Simulation summary

crystal & space group & system & functional & remark & result & measured \\
\hline
Hf3Al2 & P42/mnm, #136 & - & DFT-r2SCAN & - & percent change of axes for 1 percent of volume (a) 0.32; percent change of axes for 1 percent of volume (c) 0.37 & - \\
SrHfO3 & R-3c & electrons & HSE06 + SOC & - & Seebeck coefficient at 300 K (doping 1e+18 per cm³) -452 μV/K; Seebeck coefficient at 300 K (doping 1e+19 per cm³) -262 μV/K; Seebeck coefficient at 300 K (doping 1e+20 per cm³) -124 μV/K; Seebeck coefficient at 300 K (doping 1e+21 per cm³) -48 μV/K & - \\
NaInP2O7 & P21/c & - & DFT-r2SCAN & - & electron Frohlich coupling 2.97; electron polaron binding 166 meV; electron polaron mass 0.92 m_e; hole Frohlich coupling 8.23; mean longitudinal polar phonon 54 meV & - \\
BaZn2F6 & P-31m, #162 & - & DFT-r2SCAN & has imaginary modes & most imaginary phonon frequency -29 cm-1; highest phonon frequency 453 cm-1; highest longitudinal phonon frequency at gamma 453 cm-1 & - \\
V4Al23 & P63/mmc, #194 & at T = 600 K & DFT-r2SCAN & metallic, and in good metals electrons carry most of the heat; the lattice part leaves out scattering by electrons, so may be too high & lattice thermal conductivity (a) 2.2 W/(m K); lattice thermal conductivity (b) 2.2 W/(m K); lattice thermal conductivity (c) 2.1 W/(m K) & - \\
ZrOsSi & Pnma, #62 & holes & r2SCAN + SOC & The undoped crystal's own electrons and holes change the coefficient by 10 μV/K or more up to 10²⁰ per cm³ at 300 K, up to 10²¹ at 600 K and up to 10²¹ at 900 K, and the second set's often at heavier doping and lower temperature too. Those values, of which some even have their sign reversed, hang on the overlap, and on giving electrons and holes the same relaxation time. HSE06 gives these bands a gap of 0.02 eV & Seebeck coefficient at 900 K (doping 1e+18 per cm³) -26 μV/K; Seebeck coefficient at 900 K (doping 1e+19 per cm³) -25 μV/K; Seebeck coefficient at 900 K (doping 1e+20 per cm³) -19 μV/K; Seebeck coefficient at 900 K (doping 1e+21 per cm³) 37 μV/K & - \\
Na10Be4Si4O17 & P-43m, #215 & - & DFT-r2SCAN & - & formation energy -2.59 eV/atom & - \\
γ-magnesium hydride & Pbcn, #60 & - & DFT-HSE06 & - & electronic permittivity 3.75; refractive index 1.94; birefringence 0.024; reflectance below the gap 0.102; electronic polarisability 3.38 Å³ per formula unit & MgH2 (P42/mnm): refractive index 1.96 (at 589 nm, greatest principal value) \\
ZrFeP & Pnma, #62 & - & DFT-r2SCAN & - & thermal expansion at 300 K (a) 7.6 ppm/K; thermal expansion at 300 K (b) 14.5 ppm/K; thermal expansion at 300 K (c) 3.3 ppm/K & - \\
Ca2YSbO6 & R3, #146 & - & DFT-r2SCAN & - & spontaneous polarisation 40.5 μC/cm²; switching barrier upper bound 10.3 meV/atom; polar well depth upper bound 3.8 meV/atom; ideal switching field upper bound 11.0 MV/cm; non-polar reference's energy above the crystal 3.8 meV/atom & - \\
half-Heusler NbRuSb & F-43m & - & DFT-r2SCAN & - & highest phonon frequency 297 cm-1; highest longitudinal phonon frequency at gamma 297 cm-1; mean phonon frequency 182 cm-1; Debye temperature of the mean phonon frequency 349 K; widest phonon gap 0 cm-1; zero point energy 33.8 meV/atom & - \\
ZnNiCoF6 & P-31c, #163 & at T = 300 K & r2SCAN+U & - & lattice thermal conductivity 7.4 W/(m K); isotopically pure lattice thermal conductivity 7.5 W/(m K); lattice thermal conductivity in 100 nm grains 5.3 W/(m K); lattice thermal diffusivity 2.3 mm²/s; isochoric heat capacity 3.16 MJ/(m³ K); heat capacity weighted anharmonic linewidth percent of frequency 2.3 & - \\
C40 chromium disilicide & - & - & DFT-r2SCAN & - & strongest Raman line 273 cm-1; strongest Raman line percent of area 32; strongest Raman line efficiency 4000 ×10⁻⁹ per cm per sr; total Raman efficiency 12000 ×10⁻⁹ per cm per sr; mean electronic permittivity 26.78 & electronic permittivity 30 (optical reflectivity) \\
BaSr4Te5 & I4/mmm & electrons & HSE06 + SOC & - & Seebeck coefficient at 600 K (doping 1e+18 per cm³) -543 μV/K; Seebeck coefficient at 600 K (doping 1e+19 per cm³) -347 μV/K; Seebeck coefficient at 600 K (doping 1e+20 per cm³) -167 μV/K; Seebeck coefficient at 600 K (doping 1e+21 per cm³) -45 μV/K & - \\
Sr4OBr6 & P63mc & at 300 K & r2SCAN+rVV10 & - & median free path (heat carriers) 14 nm; median speed (heat carriers) 1.7 km/s; median lifetime (heat carriers) 7.6 ps & - \\
hexagonal thulium orthoferrite & P63cm, #185 & - & r2SCAN+U & 4f levels left out & spontaneous polarisation 8.1 μC/cm²; switching barrier upper bound 3.6 meV/atom; polar well depth upper bound 3.6 meV/atom; ideal switching field upper bound 9.2 MV/cm; non-polar reference's energy above the crystal 3.6 meV/atom & - \\